Relaxed structures from a DFT study of Rh on Nb's site in LiNbO3 (R3c)

They can include metastable forms and reference structures, such as a clean host or a free molecule. Learned potentials proposed many of the starting structures, and made any amorphous part.

A periodic cell (Li16Nb15O48Rh, charge -3, atomic moments summing to 1 μB), relaxed in r2SCAN with forces of up to 0.15 eV/Å left:
80
Lattice="-5.1376 -8.8986 0 -10.2753 0 0 -5.1376 -2.9662 -9.2559" pbc="T T T"
Li -5.107 -2.94 -9.099
Nb -17.948 -10.356 -8.569
Nb -12.858 -10.375 -8.554
Nb -15.409 -5.947 -8.555
Nb -10.272 -5.929 -8.538
O -9.345 -10.47 -7.756
O -14.548 -10.555 -7.678
O -17.259 -8.814 -7.677
O -12.161 -8.824 -7.681
O -14.414 -7.319 -7.667
O -9.299 -7.308 -7.663
O -11.951 -6.092 -7.66
O -6.829 -6.109 -7.676
O -14.733 -4.446 -7.657
O -9.564 -4.4 -7.664
O -11.841 -2.858 -7.661
O -6.748 -2.788 -7.637
Li -10.294 -9.03 -6.891
Li -15.414 -8.896 -6.944
Li -12.928 -4.356 -6.88
Li -7.576 -4.407 -6.868
Rh -5.128 -2.969 -6.399
Nb -12.838 -7.407 -6.233
Nb -7.722 -7.408 -6.233
Nb -10.284 -2.978 -6.241
O -13.836 -8.786 -5.354
O -8.668 -8.794 -5.354
O -11.176 -7.566 -5.353
O -11.251 -4.341 -5.359
O -16.1 -10.324 -5.35
O -10.949 -10.267 -5.315
O -16.31 -7.59 -5.341
O -13.549 -5.9 -5.345
O -8.451 -5.917 -5.348
O -6.225 -4.454 -5.321
O -13.688 -3.171 -5.311
O -8.612 -3.128 -5.35
Li -5.147 -5.902 -4.652
Li -7.653 -1.514 -4.67
Li -2.609 -1.513 -4.667
Li -10.283 -5.936 -4.541
Nb -10.322 -9.012 -3.984
Nb -7.583 -4.444 -3.988
Nb -12.916 -4.349 -3.98
Nb -15.414 -8.9 -3.923
O -9.618 -7.389 -3.071
O -11.869 -5.78 -3.079
O -9.381 -4.657 -3.075
O -11.983 -9.061 -3.015
O -6.81 -9.066 -3.031
O -14.726 -7.365 -3.042
O -6.741 -5.844 -2.969
O -4.276 -4.629 -3.031
O -12.131 -2.893 -3.004
O -7.008 -2.892 -3.021
O -9.305 -1.368 -3.025
O -4.135 -1.379 -3.009
Li -7.784 -7.403 -2.303
Li -12.794 -7.343 -2.303
Li -10.243 -3.046 -2.304
Li -5.139 -2.967 -2.298
Nb -10.268 -5.917 -1.736
Nb -5.154 -5.943 -1.605
Nb -7.705 -1.47 -1.616
Nb -2.551 -1.486 -1.602
O -11.289 -7.278 -0.785
O -13.728 -6.083 -0.764
O -10.942 -4.383 -0.754
O -13.541 -8.863 -0.708
O -8.395 -8.848 -0.726
O -6.105 -7.315 -0.705
O -8.612 -6.131 -0.747
O -5.82 -4.391 -0.71
O -8.69 -2.844 -0.725
O -3.553 -2.848 -0.714
O -6.029 -1.66 -0.712
O -11.168 -1.625 -0.697
Li -10.294 -8.846 -0.01
Li -12.793 -4.457 -0.005
Li -7.734 -4.482 -0.003
